Computed values

* Mo2SeTe3 in P-6m2, P3m1 order with 15% unlike pairs: rev-vdW-DF2 E$_{form}$ -0.31 eV per atom
* monoclinic ordered Sn$_{0.2}$Ge$_{0.8}$Se in Cm: TPSS (remark: doubtful: it includes the strain energy of another functional's geometry) E$_{form}$ -0.29 eV per atom
* monoclinic Co$_{2}$NbTiSi$_{2}$ in P2$_{1}$/m: GGA-PBEsol (remark: doubtful: it includes the strain energy of another functional's geometry) E$_{form}$ -0.84 eV per atom
* γ′-Fe$_{4}$C, ferromagnetic configuration: GGA-PBE E$_{form}$ 0.12 eV per atom
* CuGaO2 in I4mm: r2SCAN+D3(BJ) E$_{form}$ -0.93 eV per atom
* rhombohedral ordered PbSi$_{1.5}$Ge$_{0.5}$C$_{2}$ in R3m: r²SCAN (remark: doubtful: it includes the strain energy of another functional's geometry) E$_{form}$ 0.43 eV per atom
* trigonal Al$_{3}$As$_{2}$Sb in P3m1: GGA-PBE (remark: doubtful: it includes the strain energy of another functional's geometry) E$_{form}$ -0.34 eV per atom
* In2GaAlAs4 in P-42m: GGA-PBE E$_{form}$ -0.31 eV per atom
* tetragonal Nb$_{2}$S$_{5}$ in I4/mmm: SevenNet-l3i5 (machine-learned potential) E$_{form}$ -0.50 eV per atom
* VZrSb$_{2}$Cl$_{2}$, two-dimensional (2D) nanosheet: MACE-MPA-0 (machine-learned potential) E$_{form}$ -0.77 eV per atom
* orthorhombic ordered Mg$_{0.25}$Zn$_{0.75}$O in Amm2: GGA-PBE E$_{form}$ -1.73 eV per atom
* tetragonal ordered Sn$_{0.5}$Si$_{0.5}$S$_{2}$ in P$\bar{4}$m2: r2SCAN+rVV10 E$_{form}$ -0.58 eV per atom
* orthorhombic Al$_{12}$WNbTa$_{2}$ in Pmmm: PET-MAD-S 1.6 (machine-learned potential) E$_{form}$ -0.36 eV per atom
* rhombohedral Mn$_{4}$Co$_{3}$PbO$_{12}$ in R$\bar{3}$: PBE+U E$_{form}$ -1.61 eV per atom
* trigonal ordered Ta$_{1.5}$Nb$_{1.5}$CP$_{2}$ in P$\bar{3}$m1: r²SCAN E$_{form}$ -0.53 eV per atom
* trigonal CoPO$_{4}$ in P3$_{1}$21: r²SCAN (remark: doubtful: it includes the strain energy of another functional's geometry) E$_{form}$ -1.83 eV per atom
* α-quartz GeO$_{2}$ in P3$_{1}$21: r²SCAN (remark: doubtful: it includes the strain energy of another functional's geometry) E$_{form}$ -1.72 eV per atom [lab value: formation enthalpy = -550 kJ/mol (298 K, thermochemical tables)]
* orthorhombic SnAu$_{2}$Tl$_{2}$S$_{4}$ in Ibam: MACE-MPA-0 (machine-learned potential) E$_{form}$ -0.28 eV per atom
* cubic KO$_{4}$I in F$\bar{4}$3m: MACE-MPA-0 (machine-learned potential) E$_{form}$ -0.79 eV per atom [lab value: KO4I (I41/a): formation enthalpy = -467.23 kJ/mol (298 K)]
* hexagonal In$_{2}$Pd$_{2}$AgAu in P$\bar{6}$m2: PET-OMat-S (machine-learned potential) E$_{form}$ -0.26 eV per atom
* In7P5As2 in R3m: GGA-PBE E$_{form}$ -0.24 eV per atom
* tetragonal Sn$_{2}$CdCa in P4/mmm: optB88-vdW E$_{form}$ -0.44 eV per atom
* trigonal TaSi$_{4}$C$_{3}$Ge$_{2}$ in P3m1: PET-OMAD-S (machine-learned potential) (remark: doubtful: it includes the strain energy of another functional's geometry) E$_{form}$ 0.07 eV per atom
* monoclinic PbSnSi$_{2}$Ge$_{4}$ in Pm: GGA-PBE E$_{form}$ 0.12 eV per atom
* trigonal ReMoS$_{2}$Se$_{2}$ in P3m1: r2SCAN+rVV10 E$_{form}$ -0.57 eV per atom
* PtPd2NiSi4 in Pm: GGA-PBE E$_{form}$ -0.55 eV per atom
* monoclinic SbGaAs$_{2}$ in Cm: GGA-PBEsol E$_{form}$ 0.03 eV per atom
* rhombohedral Pd$_{3}$MnCs$_{4}$F$_{12}$ in R$\bar{3}$m: PBE+U E$_{form}$ -2.33 eV per atom
* tetragonal Bi$_{2}$PbTe$_{4}$ in I$\bar{4}$m2: PET-OMAD-S (machine-learned potential) E$_{form}$ -0.14 eV per atom [lab value: Bi2PbTe4 (R-3m): formation enthalpy = -150 kJ/mol]
* rhombohedral ordered In$_{0.4}$Ga$_{0.6}$P$_{0.2}$As$_{0.8}$ in R3m: GGA-PBE E$_{form}$ -0.30 eV per atom
* monoclinic CrTa$_{5}$C$_{3}$Si$_{3}$ in Cm: SevenNet-0 (machine-learned potential) E$_{form}$ -0.41 eV per atom
* tetragonal Zr$_{2}$PbCaO$_{6}$ in P4/mmm: MACE-MPA-0 (machine-learned potential) E$_{form}$ -2.88 eV per atom